- PbSi3 in Fmm2: PET-OMAD-S (machine-learned potential) (remark: without LO-TO splitting) ω_max(Γ) 442 cm-1
- ceria (CeO2) in Fm-3m, -4.5% biaxial strain in the (110) plane, other dimensions held: GGA-PBEsol (remark: without LO-TO splitting) ω_max(Γ) 522 cm-1 [experiment: unstrained CeO2 (fluorite, Fm-3m): highest zone-centre phonon = 465 cm⁻¹]